Calculated properties

| Compound | Space group | Case | Functional | Remark | Calculated band gap [eV] | measured |
|---|---|---|---|---|---|---|
| Sn3PbO4 | - | sheet, -0.8% in-plane uniaxial strain perpendicular to the shortest lattice vector | HSE06@PBE | - | 3.6 | - |
| wurtzite ZnS | P63mc | -1% biaxial strain in the (0001) plane | HSE06@PBE | - | 3.2 | unstrained ZnS (2H, P63mc): band gap 3.91 eV (2 K, gap at Gamma) |
| AuCNS | P6_3mc | - | PBEsol | - | 1.0 | - |
| cubic strontium titanium trioxide | Pm-3m | pressure: 4.5 GPa | HSE06 | - | 3.4 | SrTiO3 (cubic perovskite, Pm-3m) at ambient pressure: band gap 3.2 eV |
| Ba2TiSnO6 | Fm-3m | - | HSEsol | - | 4.6 | - |
| 1T-germanium disulphide | P-3m1 | - | HSE06 | - | 1.4 | GeS2 (amorphous, glass): optical gap 3.2 eV (approximate) |
| ordered ZnSnP1.5As0.5 | C2 | +2% (010) biaxial strain | GLLB-SC | - | 1.0 | - |
| BiMnO3 | R3 | - | PBE | not the ground state; doubtful | 0.3 | BiMnO3 (monoclinic distorted perovskite, C2/c): band gap 0.9 eV (powder, soft X-ray emission and absorption) |
| AlBN2 | Pmm2 | at 3 GPa | GLLB-SC | - | 4.6 | - |
| Ba2PtH6 | Cmce | - | HSE06@PBE | - | 2.4 | - |
| ordered Si0.25Ge0.75O2 | Pmm2 | - | HSE06@PBE | - | 3.9 | - |
| SnSi3O8 | Fmm2 | - | HSE06@PBE | - | 5.4 | - |
| VO2 (vanadium(IV) oxide) | Pmc2_1 | +4.5% (001) biaxial strain | LDA | not the ground state | 0.0 | unstrained VO2 (monoclinic): band gap 0.7 eV (semiconducting phase below 67 C) |
| NbW2ReS8 | Pmm2 | - | GW (G0W0@PBE) | - | 1.1 | - |
| Ba3ZrSn2O9 | P-3m1 | - | HSE06@PBE | - | 4.1 | - |
| MnSe | R-3m | -1% biaxial strain in the (0001) plane | HSE06 | - | 2.4 | unstrained MnSe (NaCl type, Fm-3m): band gap 2.5 eV |
| ordered CdSe0.5Te0.5 | R3m | - | PBE0 | - | 1.7 | - |
| WTeMo2O12 | I4mm | - | HSE06@PBE | - | 2.7 | - |
| RuNi2Al | Fm-3m | - | r2SCAN | - | 0.0 | - |
| wurtzite aluminium arsenide | - | +1.2% (10-10) biaxial strain | HSE06@PBE | - | 2.2 | unstrained AlAs (F-43m): band gap 2.16 eV |
| Si4CGe3 | Amm2 | -1.6% uniaxial strain parallel to [010] | r2SCAN | - | 0.0 | - |
| SnSi6C7 | R3m | -1.5% uniaxial strain parallel to [1-100] | GFN1-xTB (tight binding) | - | 1.7 | - |
| BaSiO3 (barium metasilicate) | Amm2 | +2% (001) biaxial strain | PBE0@PBE | - | 5.3 | - |
| BaSrZr2O6 | Amm2 | +1.5% biaxial strain in the (001) plane | HSE06@PBE | - | 5.0 | - |